Simulation summary

According to DFT (PBEsol), tetragonal In₃Cu (I4/mmm, tetragonal) (constrained to the AgIn₃ lattice) has a ⟨dNN⟩ of 3.161 Å and an average of the 12 shortest interatomic distances from the Cu site of 3.161 Å.
According to vdW-DF-C09, NbVNi6 (C2/m) (+2% uniaxial strain along [001]) has a density of electronic states g(E) within roughly 0.2 eV on either side of the Fermi level of 0.539 states/eV per atom, a total energy per atom referenced to zero strain of 2.603 meV/atom and a tension-positive uniaxial stress of 3.532 GPa.
At the DFT (r2SCAN) level, orthorhombic ordered Zr₀.₅Ti₀.₅Si₂ (Pmmn, orthorhombic) ((010) in-plane biaxial strain of +3%) shows a largest Si–ligand distance in the first coordination shell of 2.887 Å and a perpendicular strain ε⊥ along the (010) normal of -1.437 %.
At the PBE0 level, hexagonal H (P6₃/mmc, hexagonal) shows a calculated lowest direct bandgap of 11.02 eV. When H2 (solid, P63/mmc) is measured, the band gap is 15.0 eV (solid molecular hydrogen).
At the PET-OMat-S (machine-learned potential) level, orthorhombic AlCuCo (Imma, orthorhombic) shows a cell volume per atom of 12.6 Å³ per atom.
According to LDA (VWN), tetragonal LaSH (P4/nmm, tetragonal) has a calculated bandgap energy of 0.00 eV.
According to HSE03, trigonal SiO₂ (P3₁21, trigonal) (9 GPa) has a calculated lowest direct bandgap of 7.983 eV. Experimentally, SiO2 (P42/mnm) at ambient pressure has an optical gap of 8.75 eV (single crystal, 290 K, optical absorption threshold).
At the MACE-MPA-0 (machine-learned potential) level, NdFeSi (P4/nmm) (-4.5% biaxial strain in the (001) plane) shows a cell volume per atom of 18.6 Å³ per atom.
At the GFN1-xTB (tight binding) level, WMo3S4Se4 (P3m1) (-1.2% biaxial strain in the (0001) plane) (remark: doubtful: it relaxed to a cell whose proportions differ from the given one's by over 8%) shows a cell volume per atom of 18.2 Å³ per atom.
At the MEAM (force field) level, tetragonal Fe₃Mn (P4/mmm, tetragonal) shows a cell volume per atom of 11.9 Å³ per atom.
According to rigid-ion Morse (force field), tetragonal ZrO₂ (P4₂/nmc, tetragonal) (+3.6% (001) biaxial strain, out-of-plane dimension fixed) (remark: doubtful) has a lowest zone-center optical phonon frequency (negative if imaginary) of 340.0 1/cm.
At the MS2 level, orthorhombic CdMgSeTe (Pmm2, orthorhombic) shows a cell volume per atom of 30.6 Å³ per atom.
At the DFT (PBEsol) level, monoclinic InSc₂Y₂N₅ (Cm, monoclinic) (remark: doubtful) shows a conduction-band effective mass of 0.51 m_0.
According to DFT (PBE), monoclinic ordered Ta₀.₅Nb₀.₅Bi (C2, monoclinic) has a formation energy from the elements of 0.44 eV per atom.
At the PET-OMat-S (machine-learned potential) level, RuNi2AgAl4 (R-3m) (+3.6% biaxial strain in the (0001) plane) shows a total energy per atom referenced to zero strain of 29.66 meV/atom and a ⟨σ∥⟩ (tension positive) of 9.339 GPa.
At the DFT (PBEsol) level, anti-CdCl2-type Cs₂O (remark: without LO-TO splitting) shows a highest-frequency Γ mode without LO–TO splitting of 289 1/cm.